Ca2BiVO6 (Cmc21): theory against experiment

### Static dielectric constant
| source | value | notes |
|---|---|---|
| DFT (r2SCAN) | 12.3 | calculated |
| hybrid DFT (HSE06) | 11.8 | calculated |
| lab | 11.9 | by microwave resonance, on a polycrystal |